First-principles data

| Compound | Space group | System | Theory | Remark | Result | experimental value |
|---|---|---|---|---|---|---|
| B2 AlCo | - | - | r²SCAN | - | B0 199 GPa | bulk modulus = 162 GPa |
| Ga₅P₂As₂Sb | I4̄m2 | - | GGA-PBEsol | - | effective mass of electrons 0.05 m₀ | - |
| 1T-NbTe₂ | P3̄m1 | +3% biaxial strain parallel to (0001), zero out-of-plane strain | vdW-DF-C09 | without LO-TO splitting | highest Γ-point phonon frequency 238 cm⁻¹ | unstrained NbTe2 (monoclinic distorted 1T, C2/m): highest zone-centre phonon = 254.1 cm⁻¹ (Raman spectroscopy) |
| NiCo₇Si₈ | R3 | +1.5% biaxial strain parallel to (0001), zero out-of-plane strain | GGA-PBEsol | - | DOS within ~0.4 eV of EF 0.323 states/eV per atom; energy relative to the unstrained structure 7.871 meV atom⁻¹; average in-plane normal stress (+ tensile, − compressive) 7.750 GPa | - |
| SnSi3O8 | Imm2 | - | mBJ | - | effective mass of electrons 0.41 m₀ | - |
| ThTe₂ | Pnma | - | SevenNet-0 (machine-learned potential) | without LO-TO splitting | highest Γ-point phonon frequency 136 cm⁻¹ | - |
| CaLi₂SiO₄ | P3₁21 | +1.2% uniaxial strain parallel to [0001] | GGA-PBEsol | doubtful | hole effective mass mh* harmonically averaged over directions 4.496 m₀ | - |
| AlB3N2As2 | P3m1 | - | MS2 | doubtful: it includes the strain energy of another functional's geometry | heat of formation -0.14 eV/atom | - |